DFT results

We ran vdW-DF2 on chalcopyrite ZnSnAs$_{2}$ (-1.6% uniaxial strain along [001]) (remark: doubtful: differences from other cells or methods may come from unequal k-meshes, smearings or other settings) and found that its lowest ω$_{opt}$(Γ) (< 0 if imaginary) is 53.51 cm-1.
We ran r²SCAN on trigonal BeZn$_{3}$S$_{3}$Te (#156) and found that its m$_{e}$* is 0.22 mₑ.
We ran BEEF-vdW on La3GeS2 (Immm) and found that its electronic density of states near the Fermi level (within about 0.4 eV) is 0.431 states/eV per atom.
We ran HSEsol on orthorhombic TiSiTaC$_{3}$ (#44) and found that its theoretical band gap E$_{g}$ is 0.00 eV.
When orthorhombic LaYGa$_{2}$ (#38) is calculated with optPBE-vdW, the volume per atom is 26.4 Å^3/atom.
When HfPtPdZn (I-4m2) is calculated with PET-OMat-S (machine-learned potential), the elastic constant C$_{44}$ is 73.74 GPa and the Poisson's ratio from the Hill-averaged bulk and shear moduli is 0.385.
When orthorhombic LiMg$_{2}$Ir$_{3}$Ni$_{3}$Ga$_{3}$ (#44) is calculated with HSE06, the theoretical band gap E$_{g}$ is 0.00 eV.
We ran rev-vdW-DF2 on monoclinic Co$_{3}$Ag$_{2}$Ni (#12) and found that its net magnetic moment μ is 0.87 μB/atom.
When tetragonal Sr$_{2}$SeH$_{2}$ (#139) (+4.5% shear strain between [110] and [001]) is calculated with optB88-vdW, the strain energy is 2.279 meV atom⁻¹ and the τ$_{shear}$ is 0.812 GPa.
We ran HSE06 on tetragonal TaMoVCrC$_{2}$ (#99) (+2% uniaxial strain along [110], other dimensions held) and found that its electronic density of states near the Fermi level (within about 0.2 eV) is 0.429 states/eV per atom, its strain energy is 8.721 meV atom⁻¹ and its axial stress under uniaxial loading (tensile positive) is 11.75 GPa.
When RuNi2Ga3 (P4/mmm) is calculated with HSE06, the formation energy from the elements is -0.47 eV per atom.
We ran r²SCAN on hexagonal YPd$_{2}$Al (#194) and found that its unit cell dimension a is 4.344 angstrom, its unit cell dimension c is 9.157 angstrom, its density ρ is 7.294 g cm⁻³ and its mean nearest-neighbor separation is 2.696 angstrom. Experiment gives YPd2Al (P63/mmc) a = 4.339, c = 9.105 Å (single crystal, single-crystal X-ray diffraction).
We ran HSE06+D3 on Cl (R-3m) (remark: doubtful: two programs disagree under rVV10) and found that its theoretical smallest valence-to-conduction band gap at the same k-point is 3.642 eV.
When PbSc2RuO6 (R3) (-1% biaxial strain in the (0001) plane) is calculated with r²SCAN, the electronic density of states near the Fermi level (within about 0.2 eV) is 0.158 states/eV per atom, the spin polarization around the Fermi energy is -100 %, the maximum local spin moment is 1.265 μ_B, the strain energy is 2.089 meV atom⁻¹ and the half-trace of the in-plane stress tensor (compression negative) is -2.595 GPa.
When Zr2Ni2GeSi (P4mm) (on the lattice of Nb2Ni2GeSi) is calculated with GGA-PBEsol, the out-of-plane (c-axis) ρλ product is 17.45 10⁻¹⁶ Ω m².
We ran GGA-PBEsol on TiZr (P21/m) (on the lattice of TiTa) (remark: doubtful) and found that its average v$_{F}$ is 2.511 10⁵ m/s.